InAl2NAs2 in P3m1, (0001) biaxial strain, ε = -1.5%; PBEsol+D3(BJ); average volume per atom 19.2 Å^3/atom
ordered Sn0.25Si0.25Ge0.5 in Fmm2; r2SCAN meta-GGA; average volume per atom 26.3 Å^3/atom
LaNiSn2Ge in I4mm; r2SCAN+rVV10; average volume per atom 21.9 Å^3/atom
Ta4MnCo in I422; optB88-vdW; average volume per atom 15.7 Å^3/atom
CuC2N3 in Cmcm, -2% biaxial strain in the (001) plane; HSE06+D3; average volume per atom 14.0 Å^3/atom
tetragonal BaO2; r2SCAN meta-GGA; average volume per atom 16.6 Å^3/atom; vs experimental value: volume = 16.33 Å³/atom (diffraction)
Al2Se5 in C2/m, uniaxially strained by -3% along [010]; rVV10; average volume per atom 25.4 Å^3/atom
Nb6IrAl in Pm-3; DFT (PBEsol); average volume per atom 16.8 Å^3/atom